{"compound": "Mo3Re2S10", "space_group": "Cm", "method": "r2SCAN+D3(BJ)", "a-axis length [Å]": 17.80, "lattice parameter b [Å]": 3.150, "c [Å]": 9.614}
{"compound": "Pd7SnP2", "space_group": "Fmmm", "method": "r²SCAN", "a-axis length [Å]": 5.619, "lattice parameter b [Å]": 5.655, "c [Å]": 19.54}
{"compound": "Mn2GeS4", "space_group": "I41/amd, #141", "method": "PBEsol", "a-axis length [Å]": 6.919, "c [Å]": 9.792}
{"compound": "Sr2CoPdN", "space_group": "P4/mmm, #123", "system": "Hf_Sr, 1 in 12", "method": "r²SCAN", "a-axis length [Å]": 5.287, "c [Å]": 3.502, "⟨dNN⟩ (dopant site, 2-fold coordination) [Å]": 2.328, "relative variation of the volume per atom [%]": -2.900}
{"compound": "Sc5As3", "space_group": "P63/mcm, #193", "method": "r²SCAN", "a-axis length [Å]": 7.931, "c [Å]": 5.687}
{"compound": "Sn6SiO8", "space_group": "I-4m2, #119", "method": "r²SCAN", "a-axis length [Å]": 7.326, "c [Å]": 10.36}
{"compound": "KPtF6", "space_group": "R-3m", "method": "r²SCAN", "a-axis length [Å]": 7.505, "c [Å]": 7.282}
{"compound": "Zr2Sn3S5Se5", "space_group": "P1, #1", "system": "Cl_S (site 1 of 5), 1 in 10", "method": "r2SCAN+D3(BJ)", "a-axis length [Å]": 3.730, "lattice parameter b [Å]": 6.100, "c [Å]": 16.55, "⟨dNN⟩ (dopant site, 3-fold coordination) [Å]": 2.797, "relative variation of the volume per atom [%]": 0.793}
{"compound": "Sc4Cu2GaAl", "space_group": "R-3m, #166", "method": "r²SCAN", "a-axis length [Å]": 4.675, "c [Å]": 23.06}
{"compound": "famatinite-type Cu3SbSe4", "method": "r²SCAN", "a-axis length [Å]": 5.665, "c [Å]": 11.29, "measured": "a = 5.658, c = 11.258 Å (polycrystal, XRD)"}
{"compound": "Cu2CdSnSe2Te2", "space_group": "Fmm2, #42", "method": "r²SCAN", "a-axis length [Å]": 8.559, "lattice parameter b [Å]": 8.594, "c [Å]": 11.90, "ρ_calc [g/cm³]": 5.851, "average nearest-neighbor distance [Å]": 2.530, "Sn–neighbour distance averaged over the 4 closest atoms [Å]": 2.695}
{"compound": "Nb3N2", "space_group": "R-3c, #167", "method": "r²SCAN", "a-axis length [Å]": 5.262, "c [Å]": 15.55, "ρ_calc [g/cm³]": 8.196, "average nearest-neighbor distance [Å]": 2.139, "shortest nearest-neighbor distance [Å]": 2.139}
{"compound": "Mo4SSe2Te5", "space_group": "Cm, #8", "system": "Br_Se (site 2 of 2), 1 in 4", "method": "r2SCAN+rVV10", "a-axis length [Å]": 28.27, "lattice parameter b [Å]": 3.441, "c [Å]": 5.955, "⟨dNN⟩ (dopant site, 3-fold coordination) [Å]": 2.648, "relative variation of the volume per atom [%]": 0.501}
{"compound": "zinc telluride", "space_group": "F-43m, #216", "system": "Ni_Zn, 1 in 27", "method": "r²SCAN", "a-axis length [Å]": 6.104, "⟨dNN⟩ (dopant site, 4-fold coordination) [Å]": 2.556, "relative variation of the volume per atom [%]": -0.565}
{"compound": "Ti2In5", "space_group": "P4/mbm", "system": "Nb substituting for Ti, 1 in 8", "method": "r²SCAN", "a-axis length [Å]": 10.03, "c [Å]": 2.990, "⟨dNN⟩ (dopant site, 12-fold coordination) [Å]": 3.018, "relative variation of the volume per atom [%]": 0.034}
{"compound": "Ti3InN", "space_group": "Pm-3m, #221", "system": "Rh_Ti, 1 in 24", "method": "r²SCAN", "a-axis length [Å]": 4.181, "⟨dNN⟩ (dopant site, 2-fold coordination) [Å]": 2.110, "relative variation of the volume per atom [%]": -0.029}
{"compound": "Rh2O3(II)-type Fe2O3", "space_group": "Pbcn", "system": "Sn substituting for Fe, 1 in 16", "method": "r²SCAN", "a-axis length [Å]": 7.408, "lattice parameter b [Å]": 5.069, "c [Å]": 5.208, "relative variation of the volume per atom [%]": -2.441}
{"compound": "YSc3Al4N8", "space_group": "Cm, #8", "method": "r²SCAN", "a-axis length [Å]": 9.757, "lattice parameter b [Å]": 4.475, "c [Å]": 8.481}
{"compound": "2H-CuAlO2", "space_group": "P63/mmc", "system": "Pb substituting for Al, 12.5% Pb", "method": "r²SCAN", "a-axis length [Å]": 2.949, "c [Å]": 11.37, "⟨dNN⟩ (dopant site, 6-fold coordination) [Å]": 2.197, "relative variation of the volume per atom [%]": 8.154}
{"compound": "CuCNS", "space_group": "P63mc, #186", "method": "r²SCAN", "a-axis length [Å]": 3.788, "c [Å]": 10.91, "measured": "a = 3.856, c = 10.97 Å (β, 2H, single crystal, X-ray diffraction)"}
{"compound": "Ba3InO", "space_group": "R-3m, #166", "method": "r²SCAN", "a-axis length [Å]": 7.779, "c [Å]": 9.545}
{"compound": "tetragonal yttrium disilicide", "method": "r²SCAN", "a-axis length [Å]": 3.960, "c [Å]": 14.69, "measured": "a = 4.04, c = 13.42 Å (alpha-ThSi2 type)"}
{"compound": "Pt2AgSn4", "space_group": "R-3m, #166", "system": "Al_Sn (4-fold site), 1 in 16", "method": "r²SCAN", "a-axis length [Å]": 4.382, "c [Å]": 27.66, "⟨dNN⟩ (dopant site, 4-fold coordination) [Å]": 2.623, "relative variation of the volume per atom [%]": -1.524}
{"compound": "Ga5AlAs2Sb4", "space_group": "Pm, #6", "system": "Si_Sb (site 2 of 4), 12.5% Si", "method": "r²SCAN", "a-axis length [Å]": 7.257, "lattice parameter b [Å]": 4.190, "c [Å]": 10.32, "⟨dNN⟩ (dopant site, 4-fold coordination) [Å]": 2.419, "relative variation of the volume per atom [%]": -2.439}
{"compound": "Zr2TiIn", "space_group": "P4/mmm, #123", "system": "Ta_Zr, 1 in 16", "method": "r²SCAN", "a-axis length [Å]": 4.365, "c [Å]": 4.344, "⟨dNN⟩ (dopant site, 12-fold coordination) [Å]": 3.039, "relative variation of the volume per atom [%]": -0.871}
{"compound": "Sr2Hf3S8", "space_group": "C2/m, #12", "system": "Br_S (site 1 of 3), 1 in 16", "method": "r²SCAN", "a-axis length [Å]": 14.29, "lattice parameter b [Å]": 7.626, "c [Å]": 6.499, "⟨dNN⟩ (dopant site, 4-fold coordination) [Å]": 2.953, "relative variation of the volume per atom [%]": 0.954}
{"compound": "Zr2NbPd", "space_group": "P4/mmm, #123", "method": "r²SCAN", "a-axis length [Å]": 3.371, "c [Å]": 6.804}
{"compound": "AuAl", "space_group": "P-31m, #162", "system": "Sn_Al, 1 in 18", "method": "r²SCAN", "a-axis length [Å]": 7.427, "c [Å]": 4.820, "⟨dNN⟩ (dopant site, 5-fold coordination) [Å]": 2.762, "relative variation of the volume per atom [%]": 2.042}
{"compound": "Bi8Se3", "space_group": "C2/m, #12", "system": "Cl_Se (6-fold site), 1 in 9", "method": "r2SCAN+D3(BJ)", "a-axis length [Å]": 7.558, "lattice parameter b [Å]": 4.437, "c [Å]": 21.48, "⟨dNN⟩ (dopant site, 6-fold coordination) [Å]": 3.183, "relative variation of the volume per atom [%]": 0.746}
{"compound": "Ag2ZnGeTe4", "space_group": "I-42m, #121", "system": "Br_Te, 1 in 16", "method": "r²SCAN", "a-axis length [Å]": 6.120, "c [Å]": 13.08, "⟨dNN⟩ (dopant site, 4-fold coordination) [Å]": 2.874, "relative variation of the volume per atom [%]": -0.022}
{"compound": "TaC", "space_group": "I4/mmm", "system": "under -1.6% of biaxial strain in the (001) plane", "method": "PBEsol", "a-axis length [Å]": 3.092, "c [Å]": 4.463}
{"compound": "beta-KP2SbSe6", "space_group": "P21, #4", "method": "HSE06", "a-axis length [Å]": 6.975, "lattice parameter b [Å]": 8.268, "c [Å]": 10.28}